DFT results

At the r2SCAN+rVV10 level, In₂LiPSe₂ (space group No. 119) shows an enthalpy of formation of -0.80 eV atom⁻¹.
According to HSE06, as a correction to r2SCAN+rVV10, MnHgCl₄(0001) (space group No. 166) has a HSE06 ionisation potential (IP) of 7.91 eV and a HSE06 electron affinity of the most stable surface of 4.52 eV.
At the the study of a defect (r2SCAN, against HSE06's band edges) level, an interstitial argon atom in Al₇BN₈ (space group No. 8) shows a formation energy of the defect with the Fermi level at mid-gap, under growth conditions that favour it of 8.12 eV and a formation energy of the interstitial with the Fermi level at midgap, referenced to the pure element of 8.12 eV.
According to r2SCAN meta-GGA, Pt₂CaNaGe (space group No. 5) has a crystallographic density Dx of 8.53 g/cc, an E_hull (compound itself excluded from the hull) of -17 meV/atom, an atomization energy per atom of 4.48 eV atom⁻¹ and a DOS at EF of 0.23 per eV per atom.
At the r2SCAN with the RPA's correction level, a neutral aluminum vacancy in Al₂GeTe (space group No. 122) shows an aluminum vacancy energy E_vac with the random-phase approximation (RPA) correction of 2.79 eV.
At the r2SCAN meta-GGA level, Zn₃Ba₂Si(111) (space group No. 69) shows a surface formation energy of 0.56 J/m2.
According to r2SCAN meta-GGA, SnScRbO₄ (space group No. 6) has a volume per atom of 16.7 Å3/atom.
According to r2SCAN meta-GGA, BiAu₃Sr₂ (space group No. 44) has a volume per atom of 27.7 Å3/atom.
At the HSE06 hybrid DFT level, orthorhombic FeTmO₃ shows an enthalpy of formation of -2.79 eV atom⁻¹.
At the r2SCAN+rVV10 level, Ga₂ZnSiSb₄ (space group No. 121) shows a crystallographic density Dx of 5.38 g/cc, an E_hull (compound itself excluded from the hull) of 21 meV/atom and an atomization energy per atom of 3.07 eV atom⁻¹.
According to optB88-vdW, Ba₄O₃ (space group No. 166) has a crystallographic density Dx of 5.47 g/cc, an E_hull (compound itself excluded from the hull) of 52 meV/atom and a DOS at EF of 0.43 per eV per atom.
According to r2SCAN meta-GGA, D019 Fe₃Ge has a maximum local magnetic moment of 2.67 μ_B, a saturation magnetization of 1.81 T, an absolute spin polarisation at the Fermi level of 25 % and a magnetic energy difference ΔE = E_other − EFM (lowest-energy other order) of 66 meV per magnetic atom. As measured, Fe3Ge (P63/mmc) has an ordered moment of 2 μB (hexagonal kagome, Mn3Sn type, for Fe) and a saturation moment per atom of 1.43 μB (Ni3Sn type).
According to r2SCAN+rVV10, InSiS₃(0001) (space group No. 148) has an ionization potential (semilocal DFT) of 6.32 eV and an EA (semi-local DFT) of 4.61 eV.
At the BEEF-vdW, on RPBE's structures level, Pt₂Nb(110) (space group No. 71) shows an adsorption energy ΔE_ads of CO calculated with the BEEF-vdW functional of -1.07 eV.
According to r2SCANh, BeHg₄Se₅ (space group No. 82) has a calculated band-gap energy of 0.60 eV.
According to r2SCAN+rVV10, Ga₂Co₃Ge₂(100) (space group No. 71) has a surface formation energy of 1.57 J/m2.
According to r2SCANh, LaY7V8O32 (space group I-4) has a volume per atom of 11.9 Å3/atom.
According to r2SCAN+rVV10, InY₃Te₂ (space group No. 71) has a shear modulus of elasticity of 34 GPa and a tensile modulus of 85 GPa.
At the r2SCAN+rVV10 level, GaInTe₃ (space group No. 9) shows an enthalpy of formation of -0.40 eV atom⁻¹.
At the r2SCAN+rVV10 level, Al₃MgLa₂(011̄2) (space group No. 166) shows a surface formation energy of 1.25 J/m2.
At the r2SCAN meta-GGA level, antiperovskite InNi₃N(310) (spin-paired calculation) shows a surface formation energy of 1.39 J/m2.
According to r2SCAN meta-GGA, Ag₂B₂SeS₃ (space group No. 5) has a volume per atom of 16.8 Å3/atom.
According to r2SCAN+rVV10, the (010) surface of SrBe(AsO4)F (space group Cc) (atoms: as cut) has an ionization potential (semilocal DFT) of 7.28 eV and an EA (semi-local DFT) of 2.05 eV.
According to r2SCAN meta-GGA, Pt₇Rh₁₆Ru(110) (space group No. 8) has a surface formation energy of 2.50 J/m2.
At the r2SCAN meta-GGA level, In₄Mg₄La₃ (space group No. 71) shows a crystallographic density Dx of 5.36 g/cc, an E_hull (compound itself excluded from the hull) of -18 meV/atom, an atomization energy per atom of 3.09 eV atom⁻¹ and a DOS at EF of 0.32 per eV per atom.
At the r2SCAN+rVV10 level, face-centered cubic Rh shows an enthalpy of formation of 0.00 eV atom⁻¹.
According to HSE06 hybrid DFT, Cd₂GeSiAs₄ (space group No. 82) has a calculated minimum direct band gap of 0.93 eV, a crystallographic density Dx of 5.27 g/cc and an E_hull (compound itself excluded from the hull) of 0 meV/atom.
At the r2SCAN meta-GGA level, the (100) surface of TiVCu (space group P4/nmm) shows a work function Φ of 3.70 eV.
According to r2SCAN meta-GGA, a neutral Cu vacancy in Cs2Cu2ThS4 (space group C2/m) has a vacancy-induced change in total magnetic moment of 0.00 μ_B.
According to r2SCANh, Ca2NiPtP2 (space group Pmc21) has a calculated minimum direct band gap of 0.35 eV, a crystallographic density Dx of 5.89 g/cc and an E_hull (compound itself excluded from the hull) of -7 meV/atom.
At the rev-vdW-DF2 level, InSb₃Te₆ (space group No. 166) shows an enthalpy of formation of -0.15 eV atom⁻¹.
At the HSE06 with spin-orbit coupling where it matters, averaged at 300 K, over all directions level, SnCdAg₂SeS₃ (space group No. 8) shows a ⟨mh*⟩ (HSE06) of 0.65 m0.